At the r2SCAN meta-GGA level, MgZn4S3Te2 (Imm2) (-1% uniaxial strain along [100]) shows an atomic volume of 23.6 Å³ per atom. At the DD-RSH-CAM level, Al2AuNaSe4 (I-4, tetragonal) shows a calculated VBM–CBM gap of 2.53 eV. According to rev-vdW-DF2, NbMoS3Se (P3m1) (+1.5% uniaxial strain along [11-20], other dimensions held) has a calculated VBM–CBM gap of 0.00 eV. According to DFT-LDA, cubic ReO3 (Pm-3m) has a density of states within about 0.2 eV of the Fermi energy of 0.213 states/eV per atom, a mean Fermi speed of 8.908 10⁵ m/s, a Drude plasma energy ħω_p averaged over directions of 5.814 eV and a direction-averaged ρλ of 12.96 10⁻¹⁶ Ω m². Measurements on it find a plasma energy of 5.5 eV. At the HSE06 hybrid DFT level, Sn4PbGeSi2 (Cm) (-1.5% biaxial strain in the (001) plane) shows a density of states within about 0.2 eV of the Fermi energy of 0.040 states/eV per atom, an E_strained − E_unstrained of 4.090 meV atom⁻¹ and a mean in-plane normal stress in the tension-positive convention of -1.522 GPa. At the MACE-MPA-0 (machine-learned potential) level, La4Hf3ZrGe4 (C2/m) shows a bulk modulus B_0 of 56 GPa. According to r2SCAN+SOC, cobalt digermanide (Cmce, orthorhombic) ((001) plane strained biaxially by -1.5%) has a calculated VBM–CBM gap of 0.00 eV. In experiments on unstrained CoGe2 (phase not stated), the band gap is 0 eV (metallic, no gap). According to HSE06 hybrid DFT, HgCd3STe3 (P3m1) has a ΔE_f of -0.53 eV/atom. At the DFT-LDA level, Mg3Pd2Sc3Si (P-62m, hexagonal) shows an atomic volume of 18.2 Å³ per atom. At the HSE06 hybrid DFT level, ordered PtSi0.75Ge0.25 (R3m, rhombohedral) shows a calculated VBM–CBM gap of 0.00 eV. At the PET-OMat-S (machine-learned potential) level, Hf2WO6 (C2, monoclinic) shows a bulk modulus B_0 of 37 GPa. At the WC level, AlBN2 (P-4m2) (at 10 GPa) shows a calculated VBM–CBM gap of 3.01 eV. According to r2SCAN-L, MoPt2-type Ni2Cr (Immm, orthorhombic) has a density of states within about 0.2 eV of the Fermi energy of 0.979 states/eV per atom and a mean Fermi speed of 2.719 10⁵ m/s. At the r2SCAN meta-GGA level, SiS2 (P3221) shows a calculated minimum direct energy gap of 3.021 eV. According to HSE06 hybrid DFT, AgZrMg (P6_3/mmc, hexagonal) has an atomic volume of 19.9 Å³ per atom. At the r2SCAN meta-GGA level, Zr2CuB2 (Cmmm) shows an atomic volume of 13.2 Å³ per atom. According to PET-OMAD-S (machine-learned potential), KLi2SeCl (I4mm) (remark: doubtful: the cell is unstable against strain in DFT) has an elastic stiffness coefficient c11 of 48.64 GPa, an elastic stiffness coefficient c12 of 4.70 GPa, an elastic stiffness coefficient c13 of 8.57 GPa, an elastic stiffness coefficient c33 of 28.76 GPa and an elastic stiffness coefficient c44 of -1.92 GPa. According to DFT-LDA, ordered Cd0.5Zn0.5S0.5Se0.5 (P3m1, trigonal) ((0001) plane strained biaxially by -1.6%) has an atomic volume of 22.1 Å³ per atom. According to DFT-LDA, AlZnAu2In (P3m1, trigonal) has a ΔE_f of -0.19 eV/atom. According to DFT-LDA, GaIn2La3 (P-3m1, trigonal) (uniaxially strained by +0.75% along [11-20]) has a density of states within about 0.2 eV of the Fermi energy of 0.673 states/eV per atom. At the DFT (PBEsol) level, Cu2GeO3 (Cc, monoclinic) shows a VRH shear modulus G of 22.59 GPa, a VRH Young's modulus of 61.54 GPa, a VRH Poisson's ratio of 0.362, a speed of sound (longitudinal, polycrystalline) of 4.320 km s⁻¹, a transverse acoustic velocity v_T in polycrystalline form of 2.007 km s⁻¹ and a Θ_D (elastic) of 292.1 K. At the DFT (PBEsol) level, Zn2SnSiAs4 (I-42m) (-1.6% biaxial strain in the (001) plane) shows an atomic volume of 22.6 Å³ per atom. According to HSE06 hybrid DFT, ordered CsPbICl1.5Br0.5 (Amm2, orthorhombic) (under +1.8% shear between [100] and [001]) has an average nearest-neighbor distance of 3.137 angstrom, a min. Br–1NN distance of 3.032 angstrom and a longest Br bond length in the first coordination shell of 3.032 angstrom. At the BEEF-vdW level, Sc2LaF3At6 (Cm, monoclinic) shows a conduction-band effective mass of 1.16 mₑ.